Computed values

According to HSE06, Ca2CN2BrI [Cm] has a calculated smallest direct gap of 4.879 eV.
At the HSE06 level, In7P5As2 [R3m] shows a calculated smallest direct gap of 0.884 eV.
According to HSE06, Zn2Cd3MgSe6 [P3m1] (under biaxial strain of +2.4% in the (11-20) plane) has a calculated smallest direct gap of 1.570 eV, an energy relative to the unstrained cell of 8.146 meV/atom and a mean in-plane stress, positive in tension of 2.051 GPa.
According to HISS, BaSi2 [P4332] has a calculated smallest direct gap of 0.501 eV. Measurements on BaSi2 (Pnma) find a smallest direct gap of 1.39 eV (film, 500 nm, 295 K, direct absorption edge from photocurrent spectrum).